{"compound": "AlInN2", "space_group": "R3m", "method": "DFT (LDA)", "calculated bandgap [eV]": 1.07, "experiment": "Al0.5In0.5N (alloy, wurtzite, P63mc): optical gap 2.56 eV (film, sputtered on sapphire, degenerate n-type 10^20-10^21 cm-3, Burstein-Moss shifted)"}
{"compound": "SbAs", "space_group": "C2/m", "method": "DFT-PBE", "calculated bandgap [eV]": 0.00, "experiment": "SbAs (R3m): band gap 0 eV (metallic, no gap)"}
{"compound": "HfSSe", "space_group": "P2/m", "method": "GLLB-SC", "calculated bandgap [eV]": 1.34}
{"compound": "(010)-oriented MoWNbC3 surface", "space_group": "Amm2", "system": "8.9 Å thick", "method": "DFT-PBEsol", "calculated bandgap [eV]": 0.00}
{"compound": "(10-10)-oriented B4 ZnO surface", "system": "11.4 Å thick", "method": "DFT-PBEsol", "calculated bandgap [eV]": 1.06, "experiment": "bulk ZnO (wurtzite, P63mc): band gap 3.37 eV (bulk)"}
{"compound": "(001)-oriented Mg4Sb2O surface", "space_group": "I4/mmm", "system": "21.6 Å thick", "method": "vdW-DF", "calculated bandgap [eV]": 0.00}
{"compound": "zircon-type ScPO4", "space_group": "I41/amd", "method": "DFT-HSE06", "calculated bandgap [eV]": 6.79, "experiment": "optical gap 7.5 eV (powder, exciton peak in VUV luminescence excitation spectrum)"}
{"compound": "HgK2O2", "space_group": "I4/mmm", "method": "DFT-PBE", "calculated bandgap [eV]": 2.21}
{"compound": "Mg2ZnO3", "space_group": "C2/m", "system": "(100) surface, 6.4 Å film", "method": "DFT-PBE", "calculated bandgap [eV]": 2.28}
{"compound": "Sc2InAlN4", "space_group": "R-3m", "method": "DFT (LDA)", "calculated bandgap [eV]": 1.26}
{"compound": "TaSiAs", "space_group": "P4/nmm", "system": "(100) surface, 5.2 Å film", "method": "DFT-PBEsol", "calculated bandgap [eV]": 0.00}
{"compound": "Al3Ga2InN6", "space_group": "P31m", "method": "DFT (LDA)", "calculated bandgap [eV]": 2.29}
{"compound": "WMoS4", "space_group": "Cm", "system": "sheet, 2 layers", "method": "HSE06@PBE", "calculated bandgap [eV]": 1.81, "experiment": "WMoS4 (alloy, P63/mmc): optical gap 1.87 eV (1 layer, reflectance contrast at room temperature)"}
{"compound": "FeMnPBr", "space_group": "Pmm2", "system": "freestanding sheet, 2-layer slab", "method": "DFT (LDA)", "calculated bandgap [eV]": 0.00}
{"compound": "Sc2AsPO8", "space_group": "I-4m2", "method": "DFT-PBE", "remark": "doubtful", "calculated bandgap [eV]": 4.08}
{"compound": "ScSbSeTe2", "system": "freestanding sheet", "method": "DFT-PBE", "calculated bandgap [eV]": 0.97}
{"compound": "CaPb3I8", "space_group": "P-3m1", "method": "HSE06@PBE", "calculated bandgap [eV]": 3.30}
{"compound": "OsHf", "space_group": "Pm-3m", "method": "DFT-PBEsol", "calculated bandgap [eV]": 0.00}
{"compound": "PbGe4C5", "space_group": "R3m", "method": "DFT-PBEsol", "calculated bandgap [eV]": 0.67}
{"compound": "(100)-oriented WTaGe2Si2 surface", "space_group": "C2/m", "system": "8.2 Å thick", "method": "DFT-PBE", "calculated bandgap [eV]": 0.00}
{"compound": "GaInSeTe", "space_group": "Cm", "method": "r2SCAN+D3(BJ)-ATM+SOC", "calculated bandgap [eV]": 0.57}
{"compound": "(11-20)-oriented Al4P3Sb surface", "space_group": "R3m", "system": "9.9 Å thick", "method": "DFT-r2SCAN", "calculated bandgap [eV]": 0.56}
{"compound": "(11-20)-oriented Pb3SSeTe surface", "space_group": "P3m1", "system": "10.9 Å thick", "method": "HSE06@PBE", "calculated bandgap [eV]": 1.01}
{"compound": "MgGaInO4", "space_group": "R3m", "method": "DFT-PBE", "calculated bandgap [eV]": 1.93}